Comparing methods with experiment: volume

NdP (Fm-3m)
- calculated, PBEsol: 24.08 Å³/atom
- calculated, r2SCAN: 25.76 Å³/atom
- calculated, r²SCAN+rVV10: 25.55 Å³/atom
- lab: 24.72 Å³/atom (diffraction)
- lab: 25.18 Å³/atom (diffraction)
- lab: 22.93 Å³/atom (diffraction)

CuGeO3 (Pmma)
- calculated, HSE06: 13.18 Å³/atom
- lab: 11.98 Å³/atom (diffraction)
- lab: 11.95 Å³/atom (diffraction)

Cs3GaF6 (Fm-3m)
- calculated, r²SCAN+rVV10: 20.22 Å³/atom
- calculated, PBE: 21.88 Å³/atom
- calculated, r2SCAN: 20.74 Å³/atom
- lab: 21.08 Å³/atom (diffraction)

CeZn (Pm-3m)
- calculated, r2SCAN: 24.9 Å³/atom
- lab: 25.33 Å³/atom (diffraction)

K2SrP2O7 (P21/c)
- calculated, r2SCAN: 15.42 Å³/atom
- lab: 15.45 Å³/atom (diffraction)

InVO4 (Cmcm)
- calculated, r2SCAN: 13.56 Å³/atom
- calculated, LDA: 13.06 Å³/atom
- calculated, PBE: 14.15 Å³/atom
- lab: 13.53 Å³/atom (diffraction)

MgH2Se2O8 (P21/c)
- calculated, r2SCAN: 12.3 Å³/atom
- calculated, r²SCAN+rVV10: 11.89 Å³/atom
- lab: 12.22 Å³/atom (diffraction)

PdAl2Cl8 (P21/c)
- calculated, r²SCAN+rVV10: 26.67 Å³/atom
- lab: 28.45 Å³/atom (diffraction)

ζ-Cu10Sn3 (P63/m)
- calculated, r2SCAN: 13.85 Å³/atom
- calculated, r²SCAN+rVV10: 13.68 Å³/atom
- calculated, PBEsol: 13.66 Å³/atom
- lab: 14.02 Å³/atom (diffraction)

Magnéli phase Ti4O7
- calculated, PBE: 10.74 Å³/atom
- calculated, PBEsol: 10.38 Å³/atom
- calculated, HSE06: 10.65 Å³/atom
- lab: 10.57 Å³/atom (diffraction)
- lab: 10.59 Å³/atom (diffraction)

C6H10N2S2 (C2/c)
- calculated, r²SCAN+rVV10: 9.64 Å³/atom
- lab: 10.29 Å³/atom (293 K, diffraction)

Rb2ThF6 (P-62m)
- calculated, HSE06: 17.68 Å³/atom
- calculated, PBE: 18.14 Å³/atom
- calculated, LDA: 16.09 Å³/atom
- lab: 17.29 Å³/atom (diffraction)

SrCo3(P2O7)2 (P21/c)
- calculated, r²SCAN+U: 11.63 Å³/atom
- lab: 11.52 Å³/atom (293 K, diffraction)

ErCu2In (Fm-3m)
- calculated, PBEsol: 17.05 Å³/atom
- calculated, r2SCAN: 17.43 Å³/atom
- calculated, PBE: 18.02 Å³/atom
- lab: 17.58 Å³/atom (diffraction)

Ce4Si3S12 (R3c)
- calculated, r2SCAN: 22.67 Å³/atom
- lab: 22.33 Å³/atom (diffraction)

ThSi2 (P6/mmm)
- calculated, LDA: 19.59 Å³/atom
- calculated, PBEsol: 19.91 Å³/atom
- calculated, PBE: 20.48 Å³/atom
- lab: 19.35 Å³/atom (diffraction)
- lab: 20.38 Å³/atom (diffraction)